- Ba6CaMg(100) surface [I4/mmm], film 12.7 angstroms in thickness: DFT (PBEsol) E_vac − EF 2.5 eV
- Fe16IrAu [C2/m]: DFT (r2SCAN) computed band gap Eg 0.0 eV
- SrTiNiAs2 [I-4m2]: DFT (PBEsol) (remark: without LO-TO splitting) maximum zone-center phonon frequency (no LO-TO splitting) 321 cm-1
- ScZr4Se8 [R-3m], Zr_{Se}^× (4-fold site), relative to the pure elements, supercell of 26 atoms: DFT (PBEsol) E_f 3.2 eV
- Cs3ClBr2 [P-3m1]: PET-MAD-S 1.6+D3(BJ) (machine-learned potential) bulk modulus B0 13 GPa
- Hf7TiSn4 [C2/m]: PET-OMAD-S (machine-learned potential) transverse acoustic velocity vT in polycrystalline form 2.052 km/s, elastic-constant Debye temperature TD 249.4 K
- CsAlCl4 [Pnma]: DFT (PBEsol) average volume per atom 32 A^3/atom [observed: volume = 32.35 Å³/atom (diffraction)]
- rock-salt InAs [Fm-3m], Sn substituting for In, 1 in 16: TASK near-Fermi-level density of states (DOS, window half-width ≈ 0.4 eV) 0.491 states/eV per atom
- Nb2GaC [R-3m], Nb_{Ga}^×, relative to the pure elements, supercell of 28 atoms: DFT (PBEsol) E_f 0.2 eV
- Cu4MoSO10 [Cm]: DFT (r2SCAN) formation energy -1.2 eV per atom
- Ni7As2Te [I4/mmm], Zn substituting for Ni (12-fold site), 14.3% Zn: DFT (r2SCAN) unit cell dimension a 3.964 angstrom, c-axis length 17.32 angstrom, mean dopant–neighbour distance over the 12 closest atoms 2.689 angstrom, relative variation of the volume per atom 4.282 %
- La2TaNbO8 [C2]: G0W0+BSE (remark: doubtful) Eb^exc of the direct-exciton ground state 1.047 eV, photon energy of the first optically allowed exciton resonance 5.589 eV, BSE refractive index at 589 nm 2.133
- Ru2Rh2Co5 [Imm2]: DFT (r2SCAN) formation energy 0.1 eV per atom
- Pd3In2As [Cmc21], (100) surface, 17.4 Å film: DFT (r2SCAN) (remark: doubtful: it includes the strain energy of another functional's geometry) E_surf 1.0 J m-2
- MgHgSe2 [Cm]: HSE03 computed lowest direct band-gap energy E_dir 1.304 eV
- K2CdGeSe4 [I-4]: hybrid DFT (HSE06) formation energy -0.9 eV per atom